DFT results

Ta₂Al₃C₄ [P6₃/mmc, no. 194], -1% biaxial strain in the (11-20) plane by MACE-MPA-0 (machine-learned potential) → volume 11.1 Å³/atom
Mg₄CBr₄ [I4/mmm, no. 139], at 3 GPa by LDA+SOC → calculated band gap 0.98 eV
GaAl2Sb3 [I-4m2] by DFT (PBEsol) → electron effective mass 0.07 m_e
VMoAs₂ [P3m1, no. 156] by PET-OMat-S (machine-learned potential) → shear modulus (Hill average) 95.84 GPa, Young's modulus (Hill average) 238.1 GPa, elastic constant C11 221.1 GPa, elastic constant C12 75.90 GPa, elastic constant C13 132.7 GPa, elastic constant C33 317.2 GPa
KNa₂Cl₃ [Immm, no. 71] by PBE0 → calculated smallest direct gap 7.124 eV
Cs₂LiFeF₆ [P-3m1, no. 164] by PBE+U → shear modulus (Hill average) 9.76 GPa, Young's modulus (Hill average) 26.04 GPa, elastic constant C11 45.32 GPa, elastic constant C12 20.21 GPa, elastic constant C13 7.61 GPa, elastic constant C33 75.50 GPa
SrZrC₄ [C2/m, no. 12] by DFT (PBE) → lowest optical phonon at the zone centre (negative if imaginary) 93.42 cm⁻¹
WMoSe₄, two-dimensional crystal, +2% biaxial strain in its plane by Stillinger-Weber (force field) → energy relative to the unstrained cell 11.16 meV/atom, mean in-plane stress, positive in tension 2.699 N/m
Cs₄SnPBr₃ [P-6m2, no. 187] by PET-MAD-S 1.6 (machine-learned potential) → lowest optical phonon at the zone centre (negative if imaginary) -69.19 cm⁻¹
InAlPAs [R3m], -2% biaxial strain in the (0001) plane by DFT (PBEsol) (remark: without LO-TO splitting) → highest zone-center phonon 400 cm-1
LiBSiS4 [I-4] by SevenNet-l3i5 (machine-learned potential) → lowest optical phonon at the zone centre (negative if imaginary) 122.2 cm⁻¹
In6Ga2Te3Se5 [Pm], +2% biaxial strain in the (001) plane by MACE-MPA-0+D3(BJ) (machine-learned potential) → volume 31.3 Å³/atom
Cu2Ta2P3Cl3 [Amm2] by WC → density of states within about 0.2 eV of the Fermi level 0.438 states/eV per atom
ZrMoCS [P3m1, no. 156], P3m1 order with 50% unlike pairs by DFT (PBEsol) → formation energy -0.87 eV/atom
Sn₇ZnO₈ [Pmm2, no. 25], -0.5% biaxial strain in the (001) plane by HSE06@PBE → calculated band gap 1.13 eV
Bi₂FeAlO₆ [P4/mmm, no. 123] by MACE-MPA-0 (machine-learned potential) (remark: without LO-TO splitting) → highest zone-center phonon 624 cm-1
CdHgMg3Se5 [Imm2] by PET-MAD-S 1.6 (machine-learned potential) (remark: without LO-TO splitting) → highest zone-center phonon 319 cm-1
Mo₂SSe₃, two-dimensional crystal by LAK → calculated band gap 1.77 eV
RuNi₄Si₁₀ [Immm, no. 71] by DFT (PBE) → calculated band gap 0.00 eV
SnPbHf₂O₆ [Amm2, no. 38] by DFT (LDA) → lowest optical phonon at the zone centre (negative if imaginary) -102.9 cm⁻¹
SnS₂, two-dimensional crystal, +1.5% biaxial strain in its plane by DFT (PBE) → energy relative to the unstrained cell 4.468 meV/atom, mean in-plane stress, positive in tension 1.209 N/m
Co₃Pd [C2/m, no. 12], -0.75% biaxial strain in the (001) plane by optB88-vdW → calculated band gap 0.00 eV
SnGe₂CO₈ [Cmm2, no. 35] by PET-MAD-S 1.6 (machine-learned potential) (remark: doubtful: it relaxed to a cell whose proportions differ from the given one's by over 8%) → lowest optical phonon at the zone centre (negative if imaginary) -664.6 cm⁻¹
LiCdPdSn [F-43m] by PET-MAD-S 1.6 (machine-learned potential) → volume 17.5 Å³/atom
CuTiSn [P63mc] by DFT (PBE) → lattice constant a 4.414 Å, lattice constant c 6.067 Å, density 7.466 g/cm³, mean distance to the nearest neighbour 2.660 Å [lab value: a = 4.397, c = 6.017 Å (powder)]
AlCl₃ [C2/m, no. 12], -2.4% biaxial strain in the (001) plane by PBE+D3(BJ) → longest distance from Cl to its first shell of neighbours 2.316 Å, strain normal to the (001) plane 0.634 %
Sn₂SSe₃ [C2/m, no. 12], +2% biaxial strain in the (100) plane by HSE06@PBE → calculated band gap 0.92 eV
Pb₂SbVO₆ [Amm2, no. 38], +2% uniaxial strain along [010], other dimensions held by DFT (PBEsol) → mean distance to the nearest neighbour 2.057 Å, shortest distance from O to its first shell of neighbours 1.917 Å, longest distance from O to its first shell of neighbours 2.129 Å
CsBiZr₂O₆ [P4/mmm, no. 123] by DFT (PBE) → calculated band gap 1.97 eV
La₂Ni₈AlGa [P-6m2, no. 187], +4.5% shear strain between [1-100] and [0001] by DFT (PBEsol) → mean distance to the nearest neighbour 2.466 Å, shortest distance from Ga to its first shell of neighbours 2.376 Å, longest distance from Ga to its first shell of neighbours 2.500 Å
Ge2TiO6 [P-3m1], on the lattice of Hf2TiO6 by DFT (PBEsol) → mean distance to the nearest neighbour 2.114 Å, mean distance from the Ge site to its 8 nearest neighbours 2.137 Å
Cu₆InSn [P4/mmm, no. 123], -1% biaxial strain in the (001) plane by PET-OMAD-S (machine-learned potential) → volume 13.6 Å³/atom